Computed values

| compound | space group | case | method | remark | result | measured |
|---|---|---|---|---|---|---|
| baddeleyite-type HfO2 | - | (C_O–Sn_Hf) defect complex, q = -2, 4-fold coordinated O site, host O–Hf bond lengths 2.14–2.25 Å | DFT (r2SCAN) | - | average Bader charge of 2 O atoms 2.4 Å from the defect center -1.32 e; net atomic charge from Bader analysis for one O atom 2.5 Å from the center of the defect -1.33 e; net atomic charge from Bader analysis for one Hf atom 2.6 Å from the center of the defect 2.51 e; net atomic charge from Bader analysis for one O atom 2.7 Å from the center of the defect -1.31 e; net atomic charge from Bader analysis for one Hf atom 2.8 Å from the center of the defect 2.52 e; net atomic charge from Bader analysis for one O atom 2.8 Å from the center of the defect -1.35 e | - |
| dissociative electron ionisation of isolated Hf(SiCl3)Cl3 (products: HfCl3, SiCl3⁺, 2 e⁻) | - | - | r²SCAN-D4//ωB97X-D3(BJ) | not checked against measurements | thermochemical onset at 0 K 10.56 eV | - |
| gaseous Si(NH2)(OMe) | - | name: amido(methoxo)silicon | ωB97X-D3(BJ) | - | interatomic distance d(Si-N) 1.707 Å; interatomic distance d(Si-O) 1.661 Å; N–Si–O interatomic angle 97 deg | - |
| scission of SiCl2F2* into SiClF2* and Cl* on Si-terminated MnP-type RhSi(011) (cell axes ordered b < a < c) | - | - | rev-vdW-DF2 | - | length of the breaking Si-Cl bond in the transition state 2.15 Å; transition-state imaginary-mode wavenumber with immobile slab atoms, sign dropped 132 cm-1; total net Bader charge of the adsorbed species in the TS geometry -0.27 e; zero-point energy correction to the forward activation energy -0.03 eV | - |
| freestanding (01-12)-oriented α-Al2O3 (corundum structure, R-3c) film 8 cation layers thick | - | Miller indices referred to a 4.8 × 4.8 × 13.0 Å cell, NH substituted for O, 1 per 24 Å² surface cell on each side | r²SCAN on r²SCAN+rVV10 geometries | not checked against measurements; sensitive to the arrangement of H | magnitude of the vacuum-level offset between the two faces 0.00 eV | - |
| otherwise H-covered Si(110) | - | gain peak (mostly the Si-H stretch of SiH3 bonded to Si) in the infrared difference spectrum (after less before, reacting groups only, field normal to the surface, 20 cm-1 line width) of the step Si2H6(g) → Si2H5* + H* (at two bonded surface atoms (bare Ge and bare Ge)), 1.3 nm² cell | r²SCAN+rVV10 | not checked against measurements; this method's intensities are noisy on Si and Ge, and weak ones by twofold or more; the product may have lower forms | IR intensity increase ΔI per cell, as one line of the same peak height 64 km/mol | - |
| gaseous HfOCl2⁺ | - | doublet, cation of: dichlorooxohafnium | ωB97X-D3(BJ) | - | harmonic wavenumber of normal mode 1 of 6 in order of increasing frequency 86 cm-1; harmonic wavenumber of normal mode 2 of 6 in order of increasing frequency 101 cm-1; harmonic wavenumber of normal mode 3 of 6 in order of increasing frequency 138 cm-1; harmonic wavenumber of normal mode 4 of 6 in order of increasing frequency 448 cm-1; harmonic wavenumber of normal mode 5 of 6 in order of increasing frequency 454 cm-1; harmonic wavenumber of normal mode 6 of 6 in order of increasing frequency 697 cm-1 | - |
| gaseous NbOCl2 | - | name: dichlorooxoniobium | ωB97M-V//ωB97X-D3(BJ) | a ground state's spin is unsure | Nb 4d character of the added electron's orbital in the geometry-optimised anion 82 %; Cl 3p character of the added electron's orbital in the geometry-optimised anion 14 %; fraction of the relaxed anion's excess-electron orbital outside the occupied free-atom shells 4 %; RMS orbital radius of the additional electron in the relaxed negative ion 1.5 Å | - |
| cubic SnBaO3 | Pm-3m, cubic | - | G0W0@PBEsol on r²SCAN+rVV10 geometries | not checked against measurements | calculated band gap E_g 2.70 eV | band gap 2.97 eV (cubic perovskite, single crystal, 300 K, STEM-EELS) |
| gaseous ReCl | - | name: rhenium monochloride | B2GP-PLYP-D3(BJ)//ωB97X-D3(BJ) | not checked against measurements | vertical detachment energy of the anion 1.93 eV | - |
| TiN(111) with a complete O monolayer at the would-be N positions and 1/3 ML of H bound to O | - | O atom (bonded to C and Hf; accepting an H bond from O; one of 4 alike) of intact adsorbed Hf(OMe)4, coverage = 1.08/nm2 | r²SCAN ΔSCF on r²SCAN+rVV10 geometries | not checked against measurements; an idealized termination | initial-state part of the O 1s shift (relative to O bonded to C and Hf in gaseous Hf(OMe)4, after adding the adsorbate-free surface's work function) 0.68 eV | - |
| gas-phase dissociation Mo(iPr)F5 → MoF5 + iPr | - | - | ωB97M-V//ωB97X-D3(BJ) | not checked against measurements | BDE(0 K) 0.98 eV | - |
| zinc-blende BP | - | F_i, μ_i = μ_i(pure element) for every species | rev-vdW-DF2 with HSE06 band edges | a lower state may be missing; not checked against measurements | ΔH_f (E_F = E_VBM + E_g/2) 1.54 eV; preferred defect charge q with the electron chemical potential at mid-gap 1 e | - |
| gas-phase reaction AlMe2(OSiMe3) → AlMe2 + OSiMe3 | - | - | a collision-limit estimate on CCSD(T)//PBE0-D3(BJ) | not checked against measurements | log10 of an upper bound on the high-pressure rate constant in s⁻¹ at 200 °C -45.0; log10 of an upper bound on the high-pressure rate constant in s⁻¹ at 300 °C -33.8; log10 of an upper bound on the high-pressure rate constant in s⁻¹ at 400 °C -26.0 | - |
| a-SiO2 (4.1 OH/nm²) | - | C atom (in a molecule with no bond to the surface; bonded to 2 H, N and C; one of 4 alike) of intact adsorbed SiH2(NEt2)2, coverage = 0.69/nm2 | HSE06 ΔSCF on r²SCAN+rVV10 geometries | its lab check passed, but had no case like this; one small patch, and a learned potential made the glass; the surface is metastable, as it has a lower form | C 1s BE (vs. E_vac of the adsorbate-free surface, one-point calibration to experiment) 291.04 eV | - |
| amorphous InGaZnO4 | - | In atom (with a share of the trapped electrons; neighbours O at 2.06, 2.20 and 2.25 Å; nearest metal Zn at 2.48 Å; 4.01 Å from the defect) at interstitial H (charge -1; as a hydroxyl; nearest metals Zn at 2.2 Å, Zn at 2.4 Å, In at 2.8 Å, Ga at 2.9 Å and Zn at 3.1 Å) | DFT (r2SCAN) | not checked against measurements; a learned potential made the glass; metals trap two of the electrons, and in HSE06 such forms are almost never as stable as charge +1; includes a lasting rearrangement of the glass; without the cell's charged background, about 0.2 eV higher per unit of positive charge; with the core hole its sign may differ | initial-state In 1s core-level binding energy shift relative to the In average in the defect-free film -0.07 eV; initial-state chemical shift of the In 1s XPS binding energy from the same atom's defect-free value 0.26 eV | - |
| a-InZnO (In:Zn = 1:3) | - | 12 O atoms (those within 4 Å of the defect) at an O vacancy (charge 0; the missing O was bonded to 1 In and 3 Zn; nearest metals Zn at 1.4 Å, Zn at 1.8 Å, In at 2.0 Å, Zn at 2.5 Å and Zn at 3.1 Å) | DFT (r2SCAN) | not checked against measurements; a learned potential made the glass; the structure isn't a minimum in HSE06 | mean initial-state chemical shift in O 1s binding energy with respect to the same sites in the defect-free host 0.01 eV | - |
| S substituting for Si at the (110) twin boundary in MnP-type NiSi | - | substituting on the most open Si site, one solute atom per 0.68 nm² | DFT (r2SCAN) | not checked against measurements | segregation energy E_seg (zero: solute substituting in bulk NiSi, negative: bound) -0.30 eV | - |
| isolated Cl⁰–W⁰ atom pair | - | most stable electronic state found, E = 0 for the dissociated atoms | scalar-relativistic PBE0 | not checked against measurements | interaction potential at an internuclear distance of 0.7 Å 554.8 eV; interaction potential at an internuclear distance of 0.8 Å 339.0 eV; interaction potential at an internuclear distance of 0.9 Å 209.2 eV | - |
| polar orthorhombic (Pca21) HfO2 with Dy on 6.25% of the cation sites and compensating vacancies on 1.56% of the O sites | - | stress-free, one quasi-random Hf30Dy2O63 cell | DFT (r2SCAN) | not checked against measurements | Hill-averaged bulk modulus 212 GPa; polycrystalline shear modulus in the Hill approximation 107 GPa | - |
| the reaction RuO4* → RuO3* + O* on Ru(0001) precovered with 11.8 H per nm² | - | 1.02 nm² cell | rev-vdW-DF2 | - | length of the breaking Ru-O bond in the transition state 2.24 Å; transition-state imaginary-mode wavenumber with immobile slab atoms, sign dropped 76 cm-1; total net Bader charge of the adsorbed species in the TS geometry -1.78 e; zero-point energy correction to the forward activation energy -0.01 eV | - |
| SiO2 on 3C-SiC(001) | - | C atom (bonded to 4 Si at 1.85 to 1.89 Å; 1.8 Å into the 3C-SiC from the interface) in a stack | PBEsol ΔSCF on HSE06 geometries | atoms' shifts narrowly missed their lab check; one small model of the interface | core-level C 1s binding-energy shift (relative to the mean line inside the 3C-SiC) 0.00 eV; initial-state part of the C 1s shift (relative to the mean line inside the 3C-SiC) -0.18 eV; final-state (screening) part of the C 1s shift (relative to the mean line inside the 3C-SiC) 0.18 eV | - |
| elementary step MoO2NCl* + H* → MoO2N* + HCl* on β-Mo2N(001) with mixed Mo/N termination | - | - | harmonic transition-state theory on r²SCAN+rVV10//rev-vdW-DF2 | the same calculation in rev-vdW-DF2 missed its lab check on barriers; the program warned about an electronic state; only an estimate, as no saddle converged | log10 k_fwd (s⁻¹ per site, unit coverages) at 200 °C -6.7; log10 k_fwd (s⁻¹ per site, unit coverages) at 300 °C -2.8; log10 k_fwd (s⁻¹ per site, unit coverages) at 400 °C -0.1; base-10 logarithm of the per-site reverse rate constant in s⁻¹ at 300 °C and unit coverages 13.1 | - |
| amorphous In-Ga-Zn oxide (In:Ga:Zn = 1:4:1) | - | O atom (bonded to 2 Ga and 2 Zn; 3.78 Å from the defect) at interstitial H (charge -1; as a hydroxyl; nearest metals Ga at 2.6 Å, In at 2.7 Å, In at 2.8 Å, In at 2.9 Å and Zn at 2.9 Å) | HSE06 on r²SCAN geometries | such values missed their lab check; a learned potential made the glass; metals trap two of the electrons, and in HSE06 such forms are almost never as stable as charge +1; includes a lasting rearrangement of the glass | ¹⁷O C_Q -2.51 MHz | - |